compound & symmetry & case & method & remark & net magnetic moment [μB/atom] & lab value \\
\hline
(10-10) RhCo surface & R-3m & 5.3 Å thick film & GGA-PBEsol & - & 1.32 & - \\
CoAg & R-3m & - & r²SCAN & - & 0.94 & - \\
(100) PtNi3 surface & C2/m & 12.7 Å thick film & GGA-PBEsol & - & 0.63 & - \\
Sr3Ti2RuO9 & P-3m1 & - & r²SCAN & - & 0.13 & - \\
(001) FeMoSi2 surface & P21 & 9.4 Å thick film & GGA-PBEsol & - & 0.34 & - \\
CoTi & - & (110) film, about 8 Å thick, with Pt for the outermost Ti & GGA-PBE & - & 0.54 & - \\
FeCu & P4/mmm & - & GGA-PBE & - & 1.38 & FeCu (alloy, Fm-3m): saturation moment per atom = 1.162 μB (0 K, saturation magnetization) \\
(001) Co surface & Fm-3m & 3.5 Å thick film & GGA-PBE & - & 1.78 & - \\
(111) gamma′-Ni3Ga surface & - & 6.1 Å thick film & GGA-PBE & - & 0.22 & - \\
(100) Pt2Ni3 surface & C2/m & 11.2 Å thick film & GGA-PBE & - & 0.60 & - \\
Bi3FeNi2S8 & R-3m & - & HSE & doubtful & 0.07 & - \\
VSe2 & P-3m1 & sheet, 1 layer & DFT-LDA & not the ground state & 0.04 & - \\